Calculated properties

HSE06 run on disilver carbonate (space group C2/c), cell parameters taken from K2CO3 finished: theoretical band gap = 2.1 eV; vs expt.: Ag2CO3 (P21/m): optical gap = 2.36 eV (from a Tauc plot for an indirect gap, at an unstated temperature, by diffuse reflectance, on a powder)
PBEsol run on Al4PSbAs2 (space group I-4), +1.6% equibiaxial strain in (001) finished: lattice constant a = 5.841 Å, lattice constant c = 11.28 Å, density = 3.541 g/cm³, mean distance to the nearest neighbour = 2.459 Å, shortest distance from As to its first shell of neighbours = 2.464 Å, longest distance from As to its first shell of neighbours = 2.503 Å
r2SCAN run on WSnNa6O8 (space group P2) (remark: doubtful) finished: hole mass (harmonic mean over directions) = 2.738 m_e
SCAN run on SnInAg5Sb (space group Pmm2), -1.5% equibiaxial strain in (001) finished: theoretical band gap = 0.0 eV